Computed values

When InPt₄La [F4̄3m] is calculated with DFT-r2SCAN, the density is 14.96 g/cm³, the energy above competing phases is -3 meV/atom and the states at Fermi level is 0.47 per eV per atom.
When M-gadolinium tantalate is calculated with DFT-r2SCAN, the net moment is 0.00 μB per atom. When it is measured, the saturation moment per atom is 1.147 μB (powder, saturating magnetisation at 2 K and 9 T).
When Bi₂OS₂ [P4/nmm] is calculated with rev-vdW-DF2, the density is 7.51 g/cm³ and the energy above competing phases is -7 meV/atom.
When ZnZr₂ [I4/mmm] is calculated with r²SCAN, for the best-conducting or the mean polarisation (remark: above a zero of ε1 at 0.65 eV that is too damped to count), the energy of the lowest plasmon for the best-conducting or the mean polarisation is 15.46 eV.
We ran r²SCAN+U, from the elastic constants on MnAgO₂ [C2/m] and found that its longitudinal sound speed of a polycrystal is 5.14 km/s, its shear sound speed of a polycrystal is 2.37 km/s and its Debye temperature from the elastic constants is 311 K.
We ran DFT-r2SCAN on the (13-1) surface of V5C2 [C2/m] and found that its work function is 3.78 eV.
When 2H-AgNiO2 [P63/mmc] is calculated with r²SCAN, from the optical spectrum, the plasma energy of the free electrons is 2.76 eV.
When RhMn₄S₈ [C2/m] is calculated with DFT-r2SCAN, the largest atomic moment is 3.63 μB, the magnetisation is 0.00 T and the lead of parallel spins over the best other order is -50 meV per magnetic atom.
When Ca₅Sb₂Te₂ [Cmce] is calculated with DFT-r2SCAN, the shear modulus is 23 GPa and the Young's modulus is 58 GPa.
We ran DFT-r2SCAN on the (102) facet of barium copper sulfur fluoride (BaCuSF) [P4/nmm] and found that its surface energy is 0.47 J/m².
We ran DFT-r2SCAN on Y2Ga3Ge [Pmm2] and found that its bulk modulus is 85 GPa.
We ran r²SCAN+U on wolframite-type MnMoO4 [P2/c] and found that its calculated gap's slope with the logarithm of the volume is 4.54 eV, its gap's slope with pressure is -35.7 meV per GPa, its calculated least direct gap's slope with the logarithm of the volume is 5.18 eV and its growth of the moments for 1% more volume is 0.11 %.